PBEsol predicts that a sheet of VAsBr (+1% biaxial strain in its plane) has a density of states within about 0.2 eV of the Fermi level of 0.839 states/eV per atom, a spin polarisation near the Fermi level of -31.51 %, a largest spin moment on one atom of 0.448 μB, an energy relative to the unstrained cell of 1.666 meV/atom and a mean in-plane stress, positive in tension of 0.909 N/m.

PET-MAD-S 1.6+D3(BJ) (machine-learned potential) gives 2H-CuInO2 (space group P63/mmc) (-1.6% biaxial strain in the (11-20) plane) an energy relative to the unstrained cell of 5.938 meV/atom and a mean in-plane stress, positive in tension of -4.459 GPa.

r2SCAN gives Nb₂LiKO₆ (space group No. 160) ((0001) in-plane biaxial strain of -1.6%) a lattice constant a of 5.665 Å, a density of 3.595 g/cm³, a mean distance to the nearest neighbour of 1.916 Å, a shortest distance from O to its first shell of neighbours of 1.797 Å and a strain normal to the (0001) plane of 0.591 %.

PBEsol predicts that SnGeO₄ (space group No. 113) (under +4.5% shear between [001] and [110]) has a theoretical smallest direct gap of 0.942 eV.

When NbSe2Br2 (C2/m) is measured, the volume is 25.58 Å³/atom (293 K, diffraction). PBE+D3(BJ) predicts that NbSe₂Br₂ (space group No. 12) has a volume of 25.1 Å³ per atom.

Experiment gives CuO (C2/c) a Poisson's ratio of 0.31 (polycrystal, measured elastic data extrapolated to full density). r2SCAN predicts that CuO (space group No. 216) has an elastic constant C44 of 35.83 GPa and a Poisson's ratio (Hill average) of 0.444.

PBE predicts that Cu₃Al₂ (space group No. 166) has a density of states within about 0.2 eV of the Fermi level of 0.294 states/eV per atom.

r2SCAN+D3(BJ)-ATM gives Zr₂LaNaO₆ (space group No. 38) a hole mass (harmonic mean over directions) of 1.467 m_e.

In the lab, FeTi (Pm-3m) shows a = 2.978 Å (295 K, powder X-ray diffraction) and a density of 6.5 g/cm³ (298 K, as-cast). PBE predicts that CsCl-type FeTi has a lattice constant a of 2.954 Å, a density of 6.681 g/cm³, a mean distance to the nearest neighbour of 2.558 Å, a shortest distance from Ti to its first shell of neighbours of 2.558 Å and a longest distance from Ti to its first shell of neighbours of 2.558 Å.

r2SCAN predicts that Ti3Al5 (space group Pmmm) has a volume of 15.8 Å³ per atom.

PBE gives a sheet of GaTe (-1.2% biaxial strain in its plane) an ionization potential of 5.30 eV.

LDA predicts that ZnHgS₂ (space group No. 156) ((112̄0) plane strained biaxially by +3%, remaining dimensions unchanged) has an energy relative to the unstrained cell of 18.98 meV/atom and a mean in-plane stress, positive in tension of 4.555 GPa.

LDA (VWN) gives ReFeS₄ (space group No. 10) a density of states within about 0.2 eV of the Fermi level of 0.323 states/eV per atom.

PBE gives NiTi₂HfSi₄ (space group No. 6) (remark: doubtful: it includes the strain energy of another functional's geometry) a formation energy of -0.54 eV per atom.

PET-OMat-S (machine-learned potential) predicts that GaBP2 (space group P-4m2) has a lowest optical phonon at the zone centre (negative if imaginary) of 172.6 cm⁻¹.

PBEsol predicts that ZnHgSe₂ (space group No. 160) has a volume of 25.6 Å³ per atom.

r2SCAN predicts that SnNi₄Hf (space group No. 216) ((001) in-plane biaxial strain of -2%) has a density of states within about 0.2 eV of the Fermi level of 0.818 states/eV per atom, an energy relative to the unstrained cell of 9.160 meV/atom and a mean in-plane stress, positive in tension of -5.494 GPa.

PBE predicts that CdMgGe₂O₆ (space group No. 146) has a mean electron effective mass of 0.25 electron masses.

GLLB-SC predicts that a two-dimensional (2D) nanosheet of BiSb₃Se₃Te₃ has a mean electron effective mass of 0.12 electron masses.

PBE predicts that NiO (space group P42/mmc) (-2% uniaxial strain along [100]) has a lowest optical phonon at the zone centre (negative if imaginary) of 208.6 cm⁻¹.

PBEsol gives Nb8As3P5 (space group Cm) (+2% biaxial strain in the (001) plane) a volume of 16.5 Å³ per atom.

PBE+D3(BJ) predicts that trigonal Se (space group No. 154) ((101̄0) in-plane biaxial strain of -1.6%) (remark: doubtful: the result may have an error that comes from the set-up or the analysis) has a mean distance to the nearest neighbour of 2.437 Å.

Experiment gives NbNaS2 (P63/mmc) a = 3.366, c = 14.52 Å (diffraction). PBE gives NbNaS₂ (space group No. 194) a lattice constant a of 3.419 Å, a lattice constant c of 14.26 Å, a density of 4.140 g/cm³, a mean distance to the nearest neighbour of 2.589 Å, a shortest distance from S to its first shell of neighbours of 2.512 Å and a longest distance from S to its first shell of neighbours of 2.512 Å.

PBE predicts that WNbTa₄CN₅ (space group No. 6) (uniaxial strain ∥ [010]: +0.75%) has a longest distance from W to its first shell of neighbours of 2.025 Å and a mean transverse strain of -0.152 %.

PBE predicts that Zr4Ti2NbMoSi8 (space group Cm) (-0.8% uniaxial strain along [010]) has a density of states within about 0.4 eV of the Fermi level of 0.486 states/eV per atom, an energy relative to the unstrained cell of 0.629 meV/atom and a uniaxial stress, positive in tension of -1.464 GPa.

PET-MAD-S 1.6 (machine-learned potential) predicts that Ir₄YSrC₄ (space group No. 22) has a formation energy of 0.07 eV per atom.

PBE gives ZnMgO₂ (space group No. 156) (P3m1 ordering, 12% unlike pairs) a volume of 12.3 Å³ per atom.

r2SCAN predicts that VKAg₂F₆ (space group No. 225) has a density of states within about 0.2 eV of the Fermi level of 0.808 states/eV per atom, a spin polarisation near the Fermi level of 92.46 % and a largest spin moment on one atom of 1.562 μB.

PBE gives Cs2PtGe2 (space group P-3m1) (remark: doubtful: the gap is so narrow that the bands may be inverted) a mean electron effective mass of 0.19 electron masses.

LDA gives Ga₂In₂Se₃Te (space group No. 156) ((0001) in-plane biaxial strain of +0.5%) a volume of 27.6 Å³ per atom.

r2SCAN gives ZrTiBa₂O₆ (space group No. 99) (remark: doubtful: it includes the strain energy of another functional's geometry) a formation energy of -3.52 eV per atom.

HSE06@PBE gives alpha-AlLiO₂ (uniaxial strain ∥ [0001]: +1%, transverse dimensions constant) a theoretical band gap of 8.27 eV.